First-principles data

A sheet of HfZrP2I2 was studied in DFT (LDA), where its conduction band minimum below the vacuum level equals 3.95 eV.
Within DFT-PBEsol, CuAgTa2O6 [R32, #155] (remark: without LO-TO splitting) is found to have a highest optical phonon frequency at Γ of 869 cm^-1.
In the lab, Cu (Fm-3m) at ambient pressure shows a volume of 11.81 Å³/atom (diffraction). Within PET-OMat-S (machine-learned potential), Cu [Fm-3m] (at 8 GPa) is found to have a volume of 11.2 Å³ per atom.
La4N2Se3 [Pnnm, #58] (at the lattice parameters of La4N2S3) was studied in MACE-MPA-0+D3(BJ) (machine-learned potential) (remark: doubtful: it relaxed to a cell whose proportions differ from the given one's by over 8%; without LO-TO splitting), where its highest optical phonon frequency at Γ equals 470 cm^-1.
Within vdW-DF-C09, Tl4Ga4SSe7 [Pm] (+3% biaxial strain in the (001) plane) is found to have a volume of 28.4 Å³ per atom.
Within GFN1-xTB (tight binding), PbGe7 [Pmm2, #25] is found to have a volume of 26.3 Å³ per atom.
When GeS0.25Se0.75 (alloy, Pnma) is measured, the band gap is 1.27 eV (nanostructure, diffuse reflectance). Within DFT-HSE06, Ge4SSe3 [Pm, #6] (at a pressure of 3 GPa) is found to have a calculated energy band gap of 0.94 eV.
Within DFT-r2SCAN, Pb3HfNb2O9 [Cmmm, #65] ((001)-plane biaxial strain: -2.4%) is found to have a first-shell Hf bond distance (max.) of 2.072 Å and an out-of-plane strain ε⊥ for the (001) orientation of 1.641 %.